Calculated properties

Compound  Space group  System  experiment  Theory  Remark  Result
zinc silicon nitride  #166  -  -  PBE+D3+U  -  hole conductivity effective mass (directional harmonic mean) 0.716 m_0
wurtzite AlN  P63mc  +3% uniaxial strain along [11-20], other dimensions held  -  PBE  -  hole conductivity effective mass (directional harmonic mean) 0.639 m_0; strain energy 10.52 meV per atom; uniaxial stress (+ tensile, − compressive) 10.48 GPa
Bi2O2Se  I4/mmm  +2.25% biaxial strain in the (001) plane, other dimensions held  unstrained Bi2O2Se (I4/mmm): hole mass 0.3 m_e (single crystal, transverse, ARPES)  PBE  doubtful: the gap is so narrow that the bands may be inverted  hole conductivity effective mass (directional harmonic mean) 0.494 m_0
K2PdC2  #164  uniaxial [0001] strain of +1.5%  -  AM05  doubtful  hole conductivity effective mass (directional harmonic mean) 0.801 m_0
antifluorite Rb2Te  Fm-3m  -  -  LDA  doubtful  hole conductivity effective mass (directional harmonic mean) 1.863 m_0
BeHgS2  #160  uniaxial [0001] strain of +1.2%  -  PBE  -  hole conductivity effective mass (directional harmonic mean) 0.357 m_0
YScIn2N4  #99  -  -  PBE  doubtful  hole conductivity effective mass (directional harmonic mean) 0.754 m_0
half-Heusler ZrNiSn  F-43m  -  -  PBE  -  hole conductivity effective mass (directional harmonic mean) 0.639 m_0